DFT results

Cs2AgSbCl6 double perovskite (Fm-3m), +5.4% shear strain between [110] and [001] / TPSS / E_strain: 2.282 meV atom⁻¹ / shear stress component: 0.429 GPa
PtPdSe2S2 (P21/c, no. 14), (001)-plane biaxial strain: -0.8% / PBEsol / volume per atom: 21 Å³ per atom
MoRuSi (F-43m, no. 216) / PET-OMat-S (machine-learned potential) / volume per atom: 16 Å³ per atom
BaVO2S (Pmm2), spins ferromagnetic / PBEsol / a-axis lattice constant: 3.724 angstrom / lattice parameter b: 4.488 angstrom / unit-cell parameter c: 5.070 angstrom / density: 4.944 g cm⁻³ / mean nearest-neighbour (NN) spacing: 2.123 angstrom
BaAl2ZrO6 (P4/mmm) / HSE06 / computed minimum direct energy gap: 3.554 eV
Mg4ZnCdO6 (Pm, no. 6) / MACE-MPA-0 (machine-learned potential) / volume per atom: 10 Å³ per atom
sodium technetate(VII) (I41/a, no. 88), under 3 GPa / BLYP / reciprocal of the direction-averaged inverse hole effective mass: 2.653 m_e
WCrN2 (P3m1, no. 156) / LDA (remark: doubtful: it includes the strain energy of another functional's geometry) / formation enthalpy: -0.7 eV/atom
Zr4GeP7 (Pm) / PBEsol / DOS near E_F (about ±0.4 eV): 0.188 states/eV per atom
Fe4Co3Ni (Pmm2, no. 25), (010)-plane biaxial strain: -2% / PBEsol (remark: doubtful) / volume per atom: 10 Å³ per atom
alpha-titanium (P63/mmc, no. 194) / PBEsol / a-axis lattice constant: 2.896 angstrom / unit-cell parameter c: 4.582 angstrom / density: 4.778 g cm⁻³ / mean nearest-neighbour (NN) spacing: 2.836 angstrom / shortest interatomic distance involving Ti: 2.836 angstrom [experimental value: a = 2.95, c = 4.68 Å (hcp (α), 293 K, X-ray diffraction), density 4.5 g/cm³ (wire)]
NbP (I41md) / PBEsol / G_VRH: 113.5 GPa / Young's modulus E in the Hill approximation: 287.0 GPa / second-order elastic constant C11: 346.6 GPa / second-order elastic constant C12: 167.7 GPa / second-order elastic constant C13: 136.0 GPa / second-order elastic constant C33: 273.7 GPa [experimental value: C11 350 GPa (tetragonal non-centrosymmetric, single crystal, 77 K, ultrasound pulse-echo), C33 270 GPa (tetragonal non-centrosymmetric, single crystal, 77 K, ultrasound pulse-echo)]
W3ReSe8 (P-6m2, no. 187), ε_[11-20] = +1.6%, uniaxial / PBE+D3(BJ) / magnetization M: 0.1 μB per atom
Sr3Cr2MoO9 (P63/mmc) / r2SCAN / magnetization M: 0.0 μB per atom
GaN5O14 (I-4, no. 82), (001)-plane biaxial strain: +4.5% / rev-vdW-DF2 / E_strain: 2.375 meV atom⁻¹ / avg. in-plane stress (+ = tension): 0.980 GPa
Mn3CoAg3O8 (P-1, no. 2) / r2SCAN / magnetization M: 0.9 μB per atom
Ni3Sn3Bi (Cm, no. 8) / r2SCAN (remark: doubtful: it includes the strain energy of another functional's geometry) / formation enthalpy: -0.1 eV/atom
Al4P3As (Cm) / PBEsol / computed minimum direct energy gap: 1.585 eV
ordered W0.8Mo0.2 (R-3m, no. 166), (0001)-plane biaxial strain: -1% / PET-OMAD-S (machine-learned potential) / lowest q = 0 optical phonon frequency ν_opt (minus sign if imaginary): 156.9 1/cm
2H-WS2 (P63/mmc) / r2SCAN+rVV10+SOC / volume per atom: 18 Å³ per atom [experimental value: volume 17.68 Å³/atom (diffraction)]
RuNi2Cd (Fm-3m, no. 225) / PBE / volume per atom: 14 Å³ per atom
Zn2SSe (R3m), at 3 GPa / MACE-MPA-0+D3(BJ) (machine-learned potential) / enthalpy relative to the P3m1 phase: -2.78 meV atom⁻¹
alpha-caesium chloride / GW (G0W0 from PBE) / computed minimum direct energy gap: 7.829 eV [experimental value: band gap 8.3 eV]
FePSe3 (R-3, no. 148), (0001)-plane biaxial strain: -1.5% / PBEsol (remark: doubtful) / DOS near E_F (about ±0.2 eV): 0.512 states/eV per atom